{"compound": "SnSb2Te4", "space_group": "I-4m2", "system": "at p = 4 GPa", "method": "DFT-LDA", "V/N [Å³ per atom]": 30, "lab value": "SnSb2Te4 (R-3m) at ambient pressure: volume 31.94 Å³/atom (diffraction)"}
{"compound": "ordered Mg0.8Zn0.2O", "space_group": "I4/mmm", "method": "rigid-ion Morse (force field)", "V/N [Å³ per atom]": 9}
{"compound": "InGa2BN4", "space_group": "P3m1", "method": "GFN1-xTB (tight binding)", "V/N [Å³ per atom]": 12}
{"compound": "WMn2P12", "space_group": "C2/c", "method": "GGA-PBE", "V/N [Å³ per atom]": 15}
{"compound": "CrS2", "space_group": "Pnnm", "method": "GGA-PBE", "V/N [Å³ per atom]": 14}
{"compound": "Sc2AlN3", "space_group": "P-3m1", "system": "ordered P-3m1 structure with 33% unlike-atom pairs", "method": "GGA-PBEsol", "V/N [Å³ per atom]": 10}
{"compound": "Al2NP", "space_group": "P3m1", "system": "uniaxial strain ε = +1.2% along [1-100]", "method": "PW91", "V/N [Å³ per atom]": 16}
{"compound": "Ag2InAlO4", "space_group": "P-6m2", "method": "GGA-PBE", "V/N [Å³ per atom]": 13}